- barium strontium niobium oxide (BaSrNbO4) (I4mm): MACE-MPA-0 (machine-learned potential) elastic modulus C44 12.72 GPa
- Ba2BiNbO6 (P4/mmm): AM05 (remark: doubtful: it includes the strain energy of another functional's geometry) ΔHf -2.3 eV/atom
- aluminum indium nitride (Al3InN4) (Cmmm): DFT (LDA) ΔHf -1.1 eV/atom
- intermetallic Ni2Ag3Al3 (P4mm): MACE-MPA-0 (machine-learned potential) elastic modulus C11 98.09 GPa, elastic modulus C12 112.0 GPa, elastic modulus C13 89.31 GPa, elastic modulus C33 183.3 GPa, elastic modulus C44 61.08 GPa
- IrRhCu6 (P-6m2): DFT-PBE volume per atom 13 A^3/atom
- Ga2Al2P3As (Cm), +0.5% [001] uniaxial strain: PET-OMAD-S (machine-learned potential) volume per atom 21 A^3/atom
- Ca6Sb3Br2Cl (P31m), same cell size and shape as Ca6As3Br2Cl: DFT-PBEsol calculated energy gap 1.1 eV
- intermetallic MnFeCo6 (P4/mmm): DFT-PBE DOS within ~0.2 eV of EF 1.454 states/eV per atom, near-EF spin polarization -19.99 %, maximum local spin moment 2.546 μB
- SnSi3O8 (P3): DFT-PBE lowest Γ-point phonon frequency excluding acoustic modes (imaginary reported as negative) -63.84 cm-1, direction-averaged optical dielectric constant 2.319, orientationally averaged refractive index in the long-wavelength limit 1.523, birefringence (ne − no) -0.011
- tungsten oxide (WO3) (P4/nmm): DFT-PBE ΔHf -2.2 eV/atom [lab value: WO3 (monoclinic, P21/c): formation enthalpy = -842.7 kJ/mol, or -2.184 eV/atom (298 K)]
- SnSi2Ge3 (C222): DFT-PBE me* 0.14 mₑ
- lutetium niobium selenide (LuNbSe4), 2D sheet, in-plane uniaxial ε = +1.5%, ⊥ shortest lattice translation, other dimensions kept constant: DFT-PBE average nearest-neighbor distance 2.640 Å, out-of-plane distance between the outermost atoms 3.187 Å, shortest Se–neighbor distance in the first coordination shell 2.599 Å, first-shell Se bond distance (max.) 2.814 Å
- BaSrHfTiO6 (F-43m): DFT-PBE volume per atom 14 A^3/atom
- Ni (Fd-3m), at 4.5 gigapascals: MEAM (force field) volume per atom 12 A^3/atom [lab value: Ni (Fm-3m) at ambient pressure: volume = 10.94 Å³/atom (293 K, diffraction)]
- copper gallium aluminum oxide (Cu2GaAlO4) (P2/m), at 10 gigapascals: PBE+D3 (remark: doubtful) direction-averaged hole mass mh (harmonic mean) 1.014 mₑ
- WC-type NbN (P-6m2), at 6 GPa: DFT-PBEsol ΔV/V -1.697 %
- SrHfSi3O9 (P-6c2): MACE-MPA-0 (machine-learned potential) incompressibility 103 GPa
- lutetium bismuth aluminum oxide (LuBiAl2O6) (R3), +2.4% equibiaxial strain in (0001): DFT-PBE direction-averaged hole mass mh (harmonic mean) 1.630 mₑ, strain energy Es 15.26 meV per atom, average in-plane normal stress (+ tensile, − compressive) 9.387 GPa
- TiWCN (R3m): SevenNet-l3i5 (machine-learned potential) elastic modulus C44 89.45 GPa, polycrystalline Poisson's ratio ν (Hill average) 0.378, longitudinal sound velocity vl (polycrystalline) 6.511 km/s, polycrystalline shear wave velocity 2.886 km/s, Debye characteristic temperature from elastic data 447.5 K
- In2CO (Fd-3m): DFT-PBE volume per atom 14 A^3/atom
- tungsten molybdenum nitride (WMo3N4) (P-6m2): DFT-PBE incompressibility 351 GPa
- rutile CoF2, same cell size and shape as MnF2: DFT-PBEsol magnetization M 0.0 μB/atom
- Zr4SSe6Te (Pm): PBE+D3(BJ) DOS within ~0.4 eV of EF 0.368 states/eV per atom
- cobalt zinc oxide (CoZnO2) (P3m1): PBE+U (remark: not the ground state) calculated energy gap 0.4 eV
- cubic Laves phase LuAl2 (Fd-3m): DFT (LDA) (remark: doubtful: it includes the strain energy of another functional's geometry) ΔHf -0.5 eV/atom
- GeSi3O8 (Cmmm): DFT-r2SCAN (remark: doubtful: it includes the strain energy of another functional's geometry) ΔHf -2.6 eV/atom
- Ga2TeSe (P-6m2): rVV10 incompressibility 29 GPa
- AlIn3Sb2Bi2 (Fmm2), -1% [010] uniaxial strain: DFT-PBE first-shell Al bond distance (max.) 2.952 Å, mean transverse normal strain 0.460 %
- tantalum fluoride (TaF5) (I4/m): PET-OMat-S+D3(BJ) (machine-learned potential) volume per atom 15 A^3/atom [lab value: TaF5 (C2/m): volume = 14.23 Å³/atom (diffraction)]
- intermetallic LiAg7 (Fm-3m), +1.6% [110] uniaxial strain: DFT-PBEsol DOS within ~0.2 eV of EF 0.276 states/eV per atom
- lead strontium titanium oxide (PbSrTi2O6) (P4/mmm), +4.5% shear deformation between [110] and [001]: CHGNet 0.3.0 (machine-learned potential) strain energy Es 4.662 meV per atom, shear stress τ 3.129 GPa
- titanium chloride (TiCl4) (P2/c), -2.4% biaxial strain in (001), no Poisson relaxation: rev-vdW-DF2 calculated energy gap 2.3 eV